Computed values

compound, space group, case, experimental value, functional, remark, result
UReB₄(010) surface, Cmmm, 9.3 Å film, -, SevenNet-0 (machine-learned potential), -, surface energy 1.98 J m-2
B2 MnPd, Pm-3m, "Mo substituting for Mn, 1 in 16", -, PBEsol, not the ground state; doubtful, N(E) within ~0.4 eV of EF 0.647 states/eV per atom; spin polarization near EF -32.49 %; total magnetization of the cell 62.96 Bohr magnetons; maximum site-projected spin moment 3.941 Bohr magnetons
Zr₃AlN₂, P6₃/mmc, "O_N defect, 1 in 12", -, PBEsol, -, N(E) within ~0.4 eV of EF 0.415 states/eV per atom
BaZrP₂, R3̄m, "V_Zr⁰ defect, 28-atom cell, from the pure elements", -, rev-vdW-DF2, doubtful: it includes the strain energy of another functional's geometry, energy of formation 6.94 eV
TiMn₂Ga₅(100) surface, I4/mmm, 7.6 Å film, -, PBEsol, -, N(E) within ~0.2 eV of EF 0.590 states/eV per atom; spin polarization near EF -9.25 %; maximum site-projected spin moment 3.135 Bohr magnetons
Mn₃Fe₅, Pmm2, -, -, MEAM (force field), -, V/N 12.0 Å³/atom
face-centered cubic Au(101̄1) surface, -, 12.1 Å film, -, rev-vdW-DF2, -, N(E) within ~0.2 eV of EF 0.301 states/eV per atom
alpha-USi₂(100) surface, -, 5.8 Å film, -, r2SCAN, -, surface energy 1.79 J m-2
Sr₅Ga₅Bi, P6̄m2, -, -, SG4, -, N(E) within ~0.4 eV of EF 0.322 states/eV per atom
Fr₂NaTlF₆, Fm3̄m, "V_Fr⁰ defect, 40-atom cell", -, LDA, -, total magnetization of the cell 0.999 Bohr magnetons
Ba₃NiO₄, R3̄c, "La_Ba defect, 1 in 12", -, AM05, -, total magnetization of the cell 7.001 Bohr magnetons; maximum site-projected spin moment 1.244 Bohr magnetons
Au₈ZnAl₂(001) surface, P1̄, 19.8 Å film, -, HSE06, doubtful: it includes the strain energy of another functional's geometry, surface energy 0.96 J m-2
SrAu₂Cu(101̄0) surface, R3̄m, 10.2 Å film, -, HISS, -, E_vac − EF 3.50 eV
Ba₂Ag₂Cu₂SeS₃, Cm, -, -, DD-RSH-CAM, -, calculated VBM–CBM gap 2.46 eV
LiBa2Sr2Bi3O12, Fmmm, -, -, PBEsol, -, ΔEf -1.87 eV atom⁻¹
Sc2Pt3CuSi4, P-4m2, "neutral Si interstitial, 40-atom cell", -, r2SCAN, -, N(E) within ~0.4 eV of EF 0.337 states/eV per atom
WAl₃, Pmm2, "W_Al⁰ defect (site 1 of 3), 32-atom cell, Al-rich", -, r2SCAN, -, energy of formation 1.52 eV
ScZrCu₄Ga₂(112̄0) surface, P6̄m2, 10.4 Å film, -, PET-MAD-S 1.6 (machine-learned potential), -, surface energy 1.77 J m-2
Pt₅Ni(101̄0) surface, P6̄2m, 16.3 Å film, -, PBEsol, -, magnetization M 0.22 Bohr magnetons per atom
Ta₄NbMo₂, Cmmm, -, -, OFR2, -, calculated VBM–CBM gap 0.00 eV
CdS, P4₂/mnm, -, CdS (F-43m): volume 24.81 Å³/atom (diffraction), r2SCAN, -, V/N 26.7 Å³/atom
LaAg₂O₄, I4₁/a, -, -, MS0, -, N(E) within ~0.4 eV of EF 0.439 states/eV per atom
Cd₃O₂Cl₂(001) surface, P2₁/c, 11.9 Å film, -, LDA, -, calculated smallest direct gap 1.450 eV
GaTaO₄, Pbcn, -, -, PBEsol, without LO-TO splitting, highest-frequency Γ mode without LO–TO splitting 834 cm^-1
In₂Sn₃S₇, P2₁/m, "V_Sn⁰ defect (site 1 of 3), 48-atom cell, from the pure elements", -, r2SCAN+rVV10, doubtful: it includes the strain energy of another functional's geometry, energy of formation 1.47 eV
B₃N₂P(100) surface, I4̄m2, 8.3 Å film, -, PBEsol+D3(BJ), doubtful: the gap is so narrow that the bands may be crossed or inverted, calculated smallest direct gap 1.319 eV
TaMoCo5Al, Amm2, "neutral Al-on-Co antisite (site 3 of 3), 32-atom cell, from the pure elements", -, PBEsol, -, energy of formation 0.29 eV
SrLa₂AlO, P4/mmm, "V_La⁰ defect, 30-atom cell, from the pure elements", -, PBEsol, -, energy of formation 1.36 eV
TaFe2Al, P4/mmm, "Pb substituting for Al, 1 in 8", -, BLYP, -, calculated energy gap between occupied and unoccupied states 0.000 eV
Pt₅P₂(001) surface, C2/c, 3.7 Å film, -, PBEsol, -, surface energy 1.64 J m-2
MgMoN₂, P6₃/mmc, "Hf_Mo defect, 25% Hf", -, HSE06, -, calculated energy gap between occupied and unoccupied states 0.065 eV
CuInSnSe4, I-4, -, CuInSnSe4 (tetragonal): band gap 0.71 eV, revM06, -, calculated VBM–CBM gap 2.97 eV